Computed values

We ran r²SCAN on orthorhombic TiSiO$_{4}$ (titanium orthosilicate) [#65] (remark: without LO-TO splitting) and found that its highest-frequency Γ mode without LO–TO splitting is 872 1/cm.
When rhombohedral GaScO$_{3}$ [#161] is calculated with GGA-PBE (remark: without LO-TO splitting), the highest-frequency Γ mode without LO–TO splitting is 623 1/cm.
We ran PET-OMat-S (machine-learned potential) on tetragonal CoScLiH$_{5}$ [#129] (under biaxial strain of -3% in the (001) plane) (remark: without LO-TO splitting) and found that its highest-frequency Γ mode without LO–TO splitting is 1832 1/cm.
We ran PET-MAD-S 1.6 (machine-learned potential) on zinc-blende AlP [F-43m] (remark: without LO-TO splitting) and found that its highest-frequency Γ mode without LO–TO splitting is 434 1/cm. Measurements on it find a zone-centre TO phonon of 439 cm⁻¹ (sphalerite, 298 K).
We ran PET-MAD-S 1.6 (machine-learned potential) on trigonal AlIn$_{2}$N$_{2}$As [#156] (remark: without LO-TO splitting) and found that its highest-frequency Γ mode without LO–TO splitting is 617 1/cm.
When TiZrN2 [P4/mmm] is calculated with PET-MAD-S 1.6 (machine-learned potential) (remark: without LO-TO splitting), the highest-frequency Γ mode without LO–TO splitting is 541 1/cm.
We ran GGA-PBE on trigonal Sr$_{3}$SiSe [#156] (P = 1 GPa) (remark: without LO-TO splitting) and found that its highest-frequency Γ mode without LO–TO splitting is 267 1/cm.
We ran MACE-MPA-0 (machine-learned potential) on hexagonal CuGaO$_{2}$ (copper(I) gallium oxide) [#187] (remark: without LO-TO splitting) and found that its highest-frequency Γ mode without LO–TO splitting is 413 1/cm. Measurements on CuGaO2 (rhombohedral delafossite, R-3m) find a highest zone-centre phonon of 729 cm⁻¹ (Raman spectroscopy).